Formula  Space group  System  Theory  Remark  Result  measured
Ta3NbP4  Pmm2  neutral P vacancy (site 2 of 4), 32-atom cell, from the pure elements  PBEsol  -  defect formation energy 4.5 eV  -
Ge (germanium)  No. 166  -  PET-OMat-S (machine-learned potential)  -  volume per atom 20 Å^3/atom  Ge (Fd-3m): volume 22.64 Å³/atom (298 K, diffraction)
Pb₂SnSeTe₂  No. 156  (112̄0) surface plane, 11.1 Å film  HSE06  -  computed min. direct gap 1.210 eV  -
Ti₂Si₃  No. 69  -  HISS  -  electronic DOS in a window of about ±0.4 eV centered on the Fermi energy 0.233 states/eV per atom  -
BaZn₂Al  No. 160  (112̄0) surface plane, 6.5 Å film  PBEsol  doubtful  electronic DOS in a window of about ±0.2 eV centered on the Fermi energy 0.731 states/eV per atom  -
MgZn3O4  Cmmm  neutral Zn-on-Mg antisite, 32-atom cell  DD-RSH-CAM  -  computed maximum gap around the Fermi energy 4.308 eV; computed highest occupied to lowest unoccupied eigenvalue gap 4.308 eV  Mg0.25Zn0.75O (alloy, wurtzite, P63mc): band gap 3.8 eV (film, 300 K, optical absorption)
AuCu₄  No. 139  (101) surface plane, 10.7 Å film  PBEsol  -  computed E_g 0.0 eV  -
RuPtNi₂Al₂  -  (110)-oriented slab, about 8 Å thick, with Ge for the outermost Al  HSE06  -  computed E_g 0.0 eV  -
Ir₇Cu  No. 225  neutral iridium antisite on the copper site, 32-atom cell, Ir-rich  vdW-DF3-opt2  doubtful: it includes the strain energy of another functional's geometry  defect formation energy -0.3 eV  -
La₃Zn₂Ga  No. 65  (100) surface plane, 10.5 Å film  r²SCAN+D3(BJ)  -  workfunction 2.9 eV  -
TiNbMoAl  No. 99  -  r2SCAN  -  lattice parameter a 3.269 Å; unit-cell edge length c 6.141 Å  -
Sc₄Tl₃InSe₈  No. 166  -  LDA  -  computed E_g 0.4 eV  -
ordered Sc₀.₅Ga₀.₅N  No. 166  (101̄0) surface plane, 5.4 Å film  sX-LDA  doubtful: it includes the strain energy of another functional's geometry  surface formation energy 1.9 J/m2  -
MoRu₅  No. 187  tungsten-on-molybdenum substitution, 16.7% W  HSE06  -  electronic DOS in a window of about ±0.4 eV centered on the Fermi energy 0.716 states/eV per atom  -
Sb₆STe₈  No. 8  ultrathin sheet, 2 layers  MS0  doubtful  valence band maximum below the vacuum level 5.1 eV  -
cubic Laves phase NbCr₂  -  antimony-on-niobium substitution, 1 in 8  HSE06  -  electronic DOS in a window of about ±0.4 eV centered on the Fermi energy 0.587 states/eV per atom  -
Ta₁₆Cu₂Au₂AlGa₃  No. 97  -  PET-MAD-S 1.6 (machine-learned potential)  -  bulk modulus B 194 GPa  -
Ba₂UCu₂S₅  No. 12  neutral missing sulfur atom (site 3 of 3), 30-atom cell, from the pure elements  SevenNet-0 (machine-learned potential)  -  defect formation energy 3.2 eV  -
InGa₂As₂Sb  No. 8  -  PBEsol  -  G_Hill 32.33 GPa; isotropic Young's modulus in the Voigt–Reuss–Hill (VRH) scheme 81.75 GPa; VRH Poisson's ratio 0.264; Vickers hardness H_V from an empirical formula 4.883 GPa; longitudinal sound velocity v_l (polycrystalline) 4.271 km s⁻¹; isotropic aggregate V_S 2.418 km s⁻¹  -
La₃NiCu₃  No. 12  (100) surface plane, 10.0 Å film  HSE12s  -  computed E_g 0.0 eV  -
Mo₃IrPt₂  No. 10  (001) surface plane, 13.3 Å film  HSE06  doubtful: it includes the strain energy of another functional's geometry  surface formation energy 2.6 J/m2  -
Pd₅Sn  No. 155  (101̄0) surface plane, 8.3 Å film  HSE06  doubtful: it includes the strain energy of another functional's geometry  surface formation energy 1.5 J/m2  -
Cd₂GeTe₄  No. 121  -  HSE06  doubtful: the result may have an error that comes from the set-up or the analysis  electron effective mass m* 0.32 m_e  -
ordered InP₀.₆Sb₀.₄  No. 5  -  r2SCAN  -  lattice parameter a 13.73 Å; cell parameter along the b axis 6.163 Å; unit-cell edge length c 9.714 Å  -